First-principles data

* FeMoF6 (space group #87): r2SCAN+U volume 15.0 A^3/atom
* Tl2AgTaS4 (space group #15): r2SCAN+rVV10 volume 26.7 A^3/atom [measured: Tl2AgTaS4 (P21/c): volume 25.83 Å³/atom (diffraction)]
* Cu2MnSnSe4 (space group I-4): r²SCAN volume 23.7 A^3/atom
* FeVO3 (space group P63/mmc): r2SCAN+rVV10 volume 10.4 A^3/atom